Simulation summary

| Formula | Space group | System | Functional | Remark | Result | observed |
|---|---|---|---|---|---|---|
| K2CdThTe2S2 | P2/m | - | HSE06 | - | electron effective mass m* 0.53 m0 | - |
| ScTaO4 | C2/c | - | HSE06 | doubtful: it includes the strain energy of another functional's geometry | formation energy per atom -3.28 eV/atom | - |
| ScInO3 | R-3 | - | r2SCAN | - | hole eff. mass (directional harmonic avg.) 1.813 m0 | - |
| KSr3Zn2 | P4mm | - | optB88-vdW | - | average DOS within approximately ±0.2 eV of the Fermi level 0.900 states/eV per atom | - |
| Re5Ga | Cmmm | +3% biaxial strain in the (100) plane | r2SCAN | - | V/N 15.0 Å³/atom | - |
| CuInSnTe3Se | P1 | - | HSE06 | without LO-TO splitting | ω_max(Γ) 213 cm-1 | - |
| MgPb2Zn2Se5 | I-4m2 | - | HISS | - | theoretical E_gap 0.94 eV | - |
| BaCaBeSb2 | Cmc21 | at 1.5 GPa | r²SCAN+SOC | - | V/N 29.1 Å³/atom | - |
| L12 NbRh3 | - | - | r²SCAN-L | - | V/N 14.7 Å³/atom | volume 14.34 Å³/atom (diffraction) |
| Sn5Pb3O12 | P1 | - | MACE-MPA-0 (machine-learned potential) | - | formation energy per atom -1.38 eV/atom | - |
| CdHg2In3Sb3O3 | Cm | - | B3PW91 | - | theoretical E_gap 1.12 eV | - |
| Y4Zr3TaAs4 | C2/m | - | LAK | - | average DOS within approximately ±0.4 eV of the Fermi level 0.753 states/eV per atom | - |
| Ta2PtAl3 | P63/mmc | - | r2SCAN | - | average DOS within approximately ±0.4 eV of the Fermi level 0.357 states/eV per atom | - |
| 2H delafossite AgAlO2 | - | - | GAM | - | lowest q = 0 optical phonon frequency ν_opt (minus sign if imaginary) 47.75 cm-1; ⟨ε∞⟩ 5.292; directionally averaged long-wavelength refractive index 2.300; birefringence (ne − no) 0.131 | - |
| Li2CdSnSe4 | I-42m | - | MS-B86bl | - | V/N 27.1 Å³/atom | Li2CdSnSe4 (Pna21): volume 25.80 Å³/atom (293 K, diffraction) |
| Mg6PbO8 | Fm-3m | - | r²SCAN+rVV10 | doubtful | hole eff. mass (directional harmonic avg.) 1.461 m0 | - |
| Mg4CdO5 | I4/m | - | PBEsol | - | modulus of rigidity (Hill average) 98.58 GPa; E_VRH 244.1 GPa; elastic stiffness constant C11 273.8 GPa; elastic stiffness constant C12 92.06 GPa; elastic stiffness constant C13 100.8 GPa | - |
| Rb2CdF2I2 | I4/mmm | - | BEEF-vdW | - | formation energy per atom -1.99 eV/atom | - |
| Sn7GeAs8Se8 | P2 | at 1 GPa | r²SCAN+D3(BJ) | without LO-TO splitting | ω_max(Γ) 290 cm-1 | - |
| BaSrZnP2 | Cmc21 | - | HSE06 | - | V/N 26.9 Å³/atom | - |
| Zr3InC | Pm-3m | - | PET-MAD-S 1.6 (machine-learned potential) | - | modulus of rigidity (Hill average) 64.59 GPa; E_VRH 165.9 GPa; elastic stiffness constant C11 232.7 GPa; elastic stiffness constant C12 75.67 GPa; elastic stiffness constant C44 56.68 GPa; polycrystalline Poisson's ratio ν (Hill average) 0.284 | - |
| Rb2SrCdCl6 | Fm-3m | - | r²SCAN+D3(BJ) | - | lowest q = 0 optical phonon frequency ν_opt (minus sign if imaginary) -59.18 cm-1; ⟨ε∞⟩ 2.626; directionally averaged long-wavelength refractive index 1.621; birefringence (ne − no) 0.000 | - |
| RbLiTeBr6 | P312 | - | PBEsol | - | B0 11 GPa | - |
| Ba2AlGa3Se8 | Pm | - | PBEsol | - | electron effective mass m* 0.39 m0 | - |